With HSE06@PBE, we obtain for a free-standing 2D crystal of Sn2SSe (#26) (2-layer-thick film) a theoretical minimum direct band gap of 1.552 eV.
Calculations on WC-type VN (#187) with MACE-MPA-0 (machine-learned potential) yield a cell volume per atom of 9 Å^3/atom. When VN (Fm-3m) is measured, the volume is 8.77 Å³/atom (diffraction).
With rev-vdW-DF2, we obtain for a free-standing 2D crystal of yellow TlI (3-layer-thick film) a cleavage energy of 0.3 J m-2.
With HSE06@PBE, we obtain for a free-standing 2D crystal of alpha-GeSe (#62) (4-layer-thick film) a theoretical minimum direct band gap of 1.368 eV. In the lab, GeSe (Pnma) shows a smallest direct gap of 1.52 eV (nanostructure, 4 layers, diffuse reflectance).
Calculations on As substituting for C (site 2 of 2) in Si2CGe (P3m1) (1 in 8) with GFN1-xTB (tight binding) yield a D(E) averaged from about 0.4 eV below to about 0.4 eV above EF of 0.109 states/eV per atom.
With PBEsol, we obtain for HgSb4(001) surface (#14) (film 9.5 angstroms in thickness) (remark: doubtful: it includes the strain energy of another functional's geometry) a surface energy σ of 0.4 J m-2.
Calculations on a sheet of HfSnTe3S (Pm) (1 layer) with r²SCAN+rVV10 (remark: doubtful) yield a D(E) averaged from about 0.2 eV below to about 0.2 eV above EF of 0.204 states/eV per atom.
Calculations on NaLiNb2O6 (#146) with PBE+D3(BJ) yield a ⟨ε∞⟩ of 5.289, a n_avg (long-wavelength limit, mean over directions) of 2.300 and a Δn (ne − no) of -0.058.
Calculations on a neutral Li vacancy in LiInO2 (I41/amd) (under +1.2% of biaxial strain in the (001) plane, 32-atom cell) with PBEsol yield a total spin moment per cell of 0.999 Bohr magnetons and a largest atomic spin magnetic moment of 0.132 Bohr magnetons.
Calculations on Ge3SSeTe(010) surface (#8) (film 5.9 angstroms in thickness) with PBEsol yield an average nearest-neighbor distance ⟨dNN⟩ of 2.480 Å, a distance between the top and bottom atomic planes of the slab of 4.075 Å and a separation of the closest pair of atoms of 2.227 Å.
Calculations on MgZnO2 (#156) (at a (0001) biaxial strain of -1.5%) with PBEsol yield a lattice parameter a of 3.218 Å and a lattice parameter c of 5.214 Å.
With r²SCAN, we obtain for the (101) surface of CaCo2As2 (I4/mmm) (3.7 Å film) a total magnetic moment per atom of 0.6 μ_B/atom.
Calculations on a neutral V(Ni) center (3-fold site) in Ni20B6Sn3 (#225) (periodic cell with 29 atoms) with WC (remark: doubtful) yield a total spin moment per cell of 0.000 Bohr magnetons.
Calculations on HfZr (#187) with PBEsol yield a D(E) averaged from about 0.4 eV below to about 0.4 eV above EF of 1.024 states/eV per atom.
Calculations on CrSe(11-20) surface (#194) (film 3.7 angstroms in thickness) with PBE (remark: not the ground state) yield an E_vac − EF of 4.0 eV.
Calculations on a N(O) center (site 2 of 3) in Ta2O5 (#12) (1/20 substitution) with SevenNet-l3i5+D3(BJ) (machine-learned potential) yield a substitution energy of 4.5 eV.
With PW91, we obtain for a neutral Si vacancy (site 3 of 8) in SnGe3Si8 (P3m1) (36-atom cell, from the pure elements) (remark: doubtful: it includes the strain energy of another functional's geometry) an E_f of 0.9 eV.
With PBE, we obtain for a Sb(Cd) center in CdZn3SO3 (#6) ((001) biaxial strain ε∥ = +1.5% (ordered-cell indexing), 1 of 4 sublattice sites) (remark: doubtful: it includes the strain energy of another functional's geometry) a substitution energy of 1.0 eV.
Calculations on MnP-type ZrTe(001) surface (film 10.5 angstroms in thickness) with PET-OMAD-S (machine-learned potential) yield a surface energy σ of 1.0 J m-2.
Calculations on IrNiGe2 (#11) with PET-OMat-S (machine-learned potential) yield a ΔHf of -0.3 eV/atom.
Calculations on SnPb3Ge4Si4 (#1) with PBEsol yield a cell volume per atom of 26 Å^3/atom.
With PBEsol, we obtain for Cu (#225) a D(E) averaged from about 0.2 eV below to about 0.2 eV above EF of 0.298 states/eV per atom and a Fermi velocity averaged over the Fermi surface of 10.92 10⁵ m/s.
Calculations on a S(O) center (site 2 of 5) in Cd2Zn3O5 (#8) (1/15 substitution) with PBE yield a substitution energy of 1.5 eV.
With PBE, we obtain for an Al(Ge) center in β-Ge3N4 (#176) (1/12 substitution) a theoretical largest eigenvalue gap in the neighborhood of the Fermi level of 1.903 eV and a theoretical E_gap (HOMO-LUMO) of 0.000 eV.
With PBE, we obtain for monoclinic AlGaO3 (C2/m) a lattice parameter a of 11.02 Å, a cell length b of 2.978 Å, a lattice parameter c of 6.204 Å, a mass density of 4.906 g/cc, an average nearest-neighbor distance ⟨dNN⟩ of 1.847 Å and a lattice angle β of the conventional cell of 105.7 °.
Calculations on Sn substituting for P in cristobalite-type BPO4 (I-4) (1 in 5) with SevenNet-0 (machine-learned potential) yield a substitution energy of 5.3 eV.
Calculations on Y3LuO6 (#146) with PBEsol (remark: doubtful) yield a hole effective mass (harmonic mean over directions) of 2.585 mₑ.
Calculations on a sheet of BP (Fmm2) (5 layers) with LDA yield a valence band maximum below the vacuum level of 5.3 eV.
With LDA, we obtain for TaSbNbAsO10 (#38) a cell volume per atom of 15 Å^3/atom.
Calculations on the (010) surface of Fe2GeSi (Pmn21) (5.5 Å film) with PBEsol yield a surface energy σ of 2.2 J m-2.
Calculations on cubic K3Sb(110) surface (#225) (film 11.6 angstroms in thickness) with LDA yield a valence band maximum below the vacuum level of 2.9 eV. When K3Sb (phase not stated) is measured, the ionisation energy is 2.6 eV (film, photoelectric threshold energy, photoemission threshold).
With optB88-vdW, we obtain for a free-standing 2D crystal of GeSb2SeTe3 (#160) (1-layer slab) (remark: doubtful) a valence band maximum below the vacuum level of 5.5 eV.